## Rb3Sb2Br9 (P-3m1, trigonal)
revPBE+D3 results
theoretical E_g (direct): 1.87 eV
experiment: optical gap 2.48 eV (at an unstated temperature)

## sanbornite (BaSi2O5)
r2SCAN0 results
V/N: 14.9 Å3/atom
experiment: volume 15.05 Å³/atom (diffraction)

## cubic BaZrO3 (Pm-3m)
revPBE+D3 results
electronic dielectric constant: 4.85
experiment: electronic permittivity 4

## Li2O (Fm-3m, cubic)
hybrid DFT (HSE06) results
V/N: 7.9 Å3/atom
experiment: volume 8.23 Å³/atom (diffraction)

## Cs2Cd3Te4 (Ibam)
DFT-PBE results
lattice constant a: 6.899 Å
length of lattice vector b: 13.423 Å
c lattice constant: 15.808 Å
experiment: a = 6.667, b = 13.01, c = 15.39 Å (diffraction, on the paper's own axes)

## HgF (I4/mmm, tetragonal)
MS2 results
ΔH_f: -1.13 eV per atom
experiment: formation enthalpy -242 kJ/mol, or -1.25 eV/atom

## cubic perovskite CsCaCl3, structure relaxed with r2SCAN+rVV10
evGW0 results
theoretical band gap: 8.88 eV

## La2Zr2O7 (Fd-3m, cubic)
r2SCAN+D3 results
K_0: 173 GPa
experiment: bulk modulus 168 GPa (powder, synchrotron XRD in a diamond anvil cell)

## Eu2O2(SO4) (C2/c, monoclinic)
HSEsol results
theoretical band gap: 3.06 eV

## Fe2GeO4 (Fd-3m, cubic)
RPBE results
net spin moment: 1.14 Bohr magnetons per atom

## SrMg3SiN4 (I4_1/a, tetragonal)
SCAN results
ΔH_f: -1.21 eV per atom

## sylvanite AgAuTe4
revTPSS results
isotropic shear modulus: 20.3 GPa
tensile modulus (isotropic): 51.2 GPa
Poisson's ratio (polycrystalline average): 0.258
second-order elastic constant C11: 59.8 GPa
second-order elastic constant C12: 29.0 GPa
second-order elastic constant C13: 20.7 GPa

## CsSc(SeO3)2 (Pnma, orthorhombic)
DFT-PBE results
ΔH_f: -1.75 eV per atom

## B1 RbI
B3LYP results
V/N: 54.3 Å3/atom
experiment: volume 49.21 Å³/atom (diffraction)

## BaMn2Sb2 (I4/mmm, tetragonal)
hybrid DFT (HSE06) results
spin moment at the Mn site: 4.41 Bohr magnetons
experiment: ordered moment 3.83 μB (tetragonal ThCr2Si2-type, single crystal, for Mn, 6 K, single-crystal neutron diffraction)

## C16 Zr2Ni (I4/mcm)
r2SCAN+D4 results
V/N: 18.2 Å3/atom
experiment: volume 18.32 Å³/atom (diffraction)

## InGaO3 II
rVV10 results
theoretical band gap: 1.10 eV
experiment: InGaO3 (β-Ga2O3 type, C2/m): band gap 3.3 eV (approximate)

## monoclinic CrS
r2SCAN0 results
spin moment at the Cr site: 3.47 Bohr magnetons
experiment: ordered moment 3.4 μB (monoclinic, for Cr, neutron diffraction)

## monoclinic LaPO4
DFT-PBEsol results
low-frequency dielectric constant: 12.7
experiment: static permittivity 11.1 (ceramic, microwave frequency)

## xenotime YPO4 (I4_1/amd, tetragonal)
BLYP results
ΔH_f: -3.07 eV per atom

## NaLiHSiB3O8 (P21/c)
BLYP results
isotropic shear modulus: 34.8 GPa
tensile modulus (isotropic): 85.1 GPa
Poisson's ratio (polycrystalline average): 0.223
second-order elastic constant C11: 118 GPa
second-order elastic constant C12: 21.9 GPa
second-order elastic constant C13: 10.5 GPa

## hexagonal TaSi2
RPBE results
ΔH_f: -0.45 eV per atom
experiment: formation enthalpy -0.403 eV/atom (298 K)

## Cr2N (P-31m, trigonal)
vdW-DF3-opt2 results
net spin moment: 0.00 Bohr magnetons per atom

## CrB-type ScSi (Cmcm)
SCAN results
V/N: 18.0 Å3/atom

## C14 ZrAl2 (P63/mmc)
BLYP results
V/N: 18.2 Å3/atom

## alpha-MgH2
r2SCAN+rVV10 results
V/N: 10.0 Å3/atom
experiment: volume 10.27 Å³/atom (diffraction)

## langasite-type Ca3Ga3TaSi2O14
DFT-PBEsol results
remark: of the electrons alone, at long wavelengths
index of refraction (n): 1.89
birefringence: 0.0827

## wurtz-stannite Cu2CdSiS4, r2SCAN-optimized structure
hybrid DFT (HSE06) results
theoretical E_g (direct): 2.34 eV
experiment: band gap 2.45 eV (orthorhombic)

## Tl2Hg3S4 (C2/c, monoclinic)
HSEsol results
lattice constant a: 11.554 Å
length of lattice vector b: 6.667 Å
c lattice constant: 13.046 Å
β angle: 113.97 degrees

## V2AlC MAX phase
r2SCAN+D4 results
remark: the same as without the splitting, since it is a metal in r²SCAN+D4
highest vibrational frequency at Γ including longitudinal-transverse optical splitting: 706 cm⁻¹

## ZnWO4 (P2/c)
LAK results
ΔH_f: -2.25 eV per atom
experiment: formation enthalpy -294.6 kcal/mol, or -2.129 eV/atom (sanmartinite, 298 K)

## Tl4PbTe3 (I4/mcm, tetragonal)
BEEF-vdW results
V/N: 35.7 Å3/atom
experiment: volume 31.96 Å³/atom (diffraction)